TiRh₂ (P2/m, No. 10) by WC -> theoretical energy gap 0.00 eV
Mg₂SiO₄ (P3̄m1, No. 164) by PBEsol -> volume 10.5 A^3/atom [lab value: Mg2SiO4 (Pnma): volume = 10.34 Å³/atom (296 K, diffraction)]
LaRhP (P6₃/mmc, No. 194) by WC -> formation energy per atom -1.27 eV per atom
alpha′-CoFe, (111) plane strained biaxially by -3%, remaining dimensions unchanged by PBEsol -> mean density of states in a window of roughly ±0.2 eV centred on E_F 0.821 states/eV per atom, mean magnitude of the group velocity on the Fermi surface 3.540 10⁵ m/s, spin polarisation near the Fermi level -62.45 %, largest local spin magnetic moment μ_spin 2.685 μ_B, strain energy 37.77 meV atom⁻¹, ⟨σ_∥⟩ (tension positive) -19.17 GPa [lab value: unstrained CoFe (Pm-3m): ordered moment = 2.9 μB (for Fe, ordered alloy, neutron diffraction and magnetometer)]
SrPbMg₂O₂S₂ (P3m1, No. 156) by HSE03 -> theoretical energy gap 3.37 eV
TiAg₂ (P6/mmm, No. 191) by HSE06 -> theoretical energy gap 0.00 eV
MgZn5Se2Te4 (P3m1) by PBEsol (remark: doubtful) -> mean high-frequency relative permittivity 7.849, average κ_L at 300 K 8.351 W/(m K), lattice thermal conductivity κ_⊥ (normal to c) at 300 K 9.422 W/(m K), phonon thermal conductivity along the c-axis at 300 K 6.208 W/(m K), Tr(κ_L)/3 at 300 K with zero isotopic mass variance 8.632 W/(m K), polarization-averaged long-wavelength refractive index 2.802
SrCu2GeP (I4mm), on the lattice of SrPd2GeP by r²SCAN -> average distance from each atom to its closest neighbor 2.647 angstrom, avg. NN distance at the Cu site (4 neighbors) 2.503 angstrom